- PbMg2SeTe2 (P3m1), at 2 GPa: r²SCAN unit-cell edge length a 4.418 Å, unit-cell edge length c 23.61 Å, density ρ 4.910 g/cc, avg. NN distance rNN 2.730 Å, average of the 4 shortest interatomic distances from the Mg site 2.693 Å
- rhombohedral Ga₇As₆Sb (R3m): r²SCAN unit-cell edge length a 4.056 Å, unit-cell edge length c 69.56 Å, density ρ 5.324 g/cc, avg. NN distance rNN 2.463 Å, minimum first-shell distance around As 2.442 Å, longest As–X distance (X = first-shell neighbor) 2.476 Å
- monoclinic Ti₅Mo₃C₂N₂ (C2): r²SCAN unit-cell edge length a 5.889 Å, b lattice parameter 8.690 Å, unit-cell edge length c 5.954 Å, density ρ 6.313 g/cc, avg. NN distance rNN 2.060 Å, interaxial angle β in the conventional cell 90.83 deg
- orthorhombic InSbSTe₂ (Imm2): GGA-PBEsol unit-cell edge length a 4.147 Å, b lattice parameter 6.051 Å, unit-cell edge length c 21.90 Å, density ρ 6.331 g/cc, avg. NN distance rNN 2.889 Å
- HfTiCoIn (P4mm), -1% uniaxial strain along [110]: GGA-PBEsol unit-cell edge length a 2.943 Å, unit-cell edge length c 7.734 Å, density ρ 9.916 g/cc, avg. NN distance rNN 2.673 Å, minimum first-shell distance around Co 2.526 Å, longest Co–X distance (X = first-shell neighbor) 2.943 Å
- Si2N2O (Cmc21): HSE unit-cell edge length a 8.887 Å, b lattice parameter 5.505 Å, unit-cell edge length c 4.856 Å, density ρ 2.801 g/cc, avg. NN distance rNN 1.661 Å, minimum first-shell distance around O 1.622 Å; vs experiment: a = 8.843, b = 5.473, c = 4.835 Å (diffraction, on the paper's own axes), density 2.84 g/cm³ (sinoite, calculated from X-ray cell)
- SrCaTe4 (P4/nbm): HSE unit-cell edge length a 6.942 Å, unit-cell edge length c 8.239 Å, density ρ 5.337 g/cc, avg. NN distance rNN 2.974 Å, minimum first-shell distance around Ca 3.321 Å, longest Ca–X distance (X = first-shell neighbor) 3.321 Å
- K2TeBr4I2 (C2/m): HSE unit-cell edge length a 13.67 Å, b lattice parameter 7.790 Å, unit-cell edge length c 8.025 Å, density ρ 3.653 g/cc, avg. NN distance rNN 2.920 Å, interaxial angle β in the conventional cell 124.0 deg
- rhombohedral AlN (R3m): r²SCAN unit-cell edge length a 3.094 Å, unit-cell edge length c 37.65 Å, density ρ 3.271 g/cc, avg. NN distance rNN 1.889 Å; vs experiment: AlN (P63mc): density 3.23 g/cm³ (298 K)
- orthorhombic Zr₈Pt₄Zn₃Hg (Immm), (001) biaxial strain, ε = -1.5%: r²SCAN unit-cell edge length a 6.279 Å, b lattice parameter 7.862 Å, unit-cell edge length c 12.05 Å, density ρ 10.65 g/cc, avg. NN distance rNN 2.873 Å, minimum first-shell distance around Pt 2.842 Å
- orthorhombic CuSiO₃ (Pmma), (001) biaxial strain, ε = -0.8%: r²SCAN+D3(BJ) (remark: not the ground state) unit-cell edge length a 8.542 Å, b lattice parameter 2.809 Å, unit-cell edge length c 4.644 Å, density ρ 4.161 g/cc, avg. NN distance rNN 1.683 Å, minimum first-shell distance around Si 1.616 Å; vs experiment: CuSiO3 (orthorhombic, CuGeO3 type, Pmma): a = 8.774, b = 2.833, c = 4.636 Å (powder, standard setting, X-ray diffraction, on the paper's own axes)
- monoclinic In₃Ga₂P₂As₃ (Cm): r²SCAN unit-cell edge length a 13.71 Å, b lattice parameter 4.123 Å, unit-cell edge length c 10.13 Å, density ρ 5.125 g/cc, avg. NN distance rNN 2.478 Å, interaxial angle β in the conventional cell 119.3 deg
- NbCo2 (P63/mmc), +0.8% biaxial strain in the (0001) plane: GGA-PBEsol unit-cell edge length a 4.749 Å, unit-cell edge length c 7.605 Å, density ρ 9.424 g/cc, avg. NN distance rNN 2.480 Å, minimum first-shell distance around Co 2.345 Å, longest Co–X distance (X = first-shell neighbor) 2.404 Å
- orthorhombic Na₂CoSe₂ (Ibam), ferromagnetic alignment: GGA-PBEsol unit-cell edge length a 6.387 Å, b lattice parameter 11.89 Å, unit-cell edge length c 5.720 Å, density ρ 4.018 g/cc, avg. NN distance rNN 2.594 Å
- orthorhombic Fe₂CoPt₂Ni₃ (Pmmm), under 4 GPa: r²SCAN unit-cell edge length a 3.620 Å, b lattice parameter 3.677 Å, unit-cell edge length c 7.258 Å, density ρ 12.67 g/cc, avg. NN distance rNN 2.559 Å, minimum first-shell distance around Co 2.556 Å
- tetragonal Sr₂RuS₄ (I4/mmm), under 2 GPa: r²SCAN unit-cell edge length a 4.510 Å, unit-cell edge length c 15.29 Å, density ρ 4.320 g/cc, avg. NN distance rNN 2.513 Å, minimum first-shell distance around Ru 2.255 Å, longest Ru–X distance (X = first-shell neighbor) 2.519 Å